{"compound": "Ag2Te2O7", "space_group": "Imma", "system": "+1.5% biaxial strain in the (001) plane", "method": "MS-PBEl", "remark": "doubtful: the average over energy may be far from the value at the Fermi level itself, and can even change the other way", "near-Fermi-level density of states (DOS, window half-width ≈ 0.4 eV) [states/eV per atom]": 0.303}
{"compound": "Nb2Se", "space_group": "P4/nmm", "system": "-1% equibiaxial strain in (001)", "lab value": "unstrained Nb2Se (C2/m): volume = 18.51 Å³/atom (diffraction)", "method": "HSE06+D3(BJ)", "mean atomic volume [A^3/atom]": 17.0}
{"compound": "SrAl2P2", "space_group": "P63/mmc", "method": "GGA-PBEsol", "remark": "without LO-TO splitting", "ω_max(Γ) [cm^-1]": 431}
{"compound": "F", "space_group": "I4/m", "system": "at 4 GPa", "method": "rev-vdW-DF2", "mean atomic volume [A^3/atom]": 12.0}
{"compound": "CaSn2Te3", "space_group": "P-3m1", "system": "+1% biaxial strain in the (0001) plane", "method": "LDA", "CBM effective mass [mₑ]": 0.15}
{"compound": "C3Si5", "space_group": "P-4m2", "system": "at 3 GPa", "method": "GGA-PBEsol", "remark": "doubtful", "near-Fermi-level density of states (DOS, window half-width ≈ 0.2 eV) [states/eV per atom]": 0.240}
{"compound": "C6H6N4O2", "space_group": "P-1", "system": "+1% equibiaxial strain in (100)", "method": "SevenNet-0+D3(BJ) (machine-learned potential)", "total energy per atom referenced to zero strain [meV per atom]": 0.142, "mean biaxial stress (tension positive) [GPa]": 0.290}
{"compound": "SrYMg4Pd2", "space_group": "Amm2", "method": "MACE-MPA-0 (machine-learned potential)", "lowest ω_opt(Γ) (< 0 if imaginary) [cm^-1]": 67.60}
{"compound": "AuNb6Ni", "space_group": "Pm-3", "method": "r²SCAN", "lattice parameter a [Å]": 5.148, "density ρ [g/cm3]": 9.898, "mean NN distance [Å]": 2.605}
{"compound": "Ag2LiNbSe4", "space_group": "P-42m", "method": "AM05", "CBM effective mass [mₑ]": 1.19}
{"compound": "MgZrPd2", "space_group": "Fm-3m", "method": "HSE06", "elastic stiffness c44 [GPa]": 48.36, "ν_H": 0.363, "longitudinal wave speed c_L in a polycrystal [km/s]": 4.792, "polycrystalline transverse sound velocity [km/s]": 2.223, "Debye temperature from elastic constants [K]": 288.2}
{"compound": "LaY2Co4Ga2", "space_group": "C2/m", "method": "r²SCAN", "spin polarization near the Fermi level [%]": -21.75, "maximum local spin moment [μ_B]": 1.513}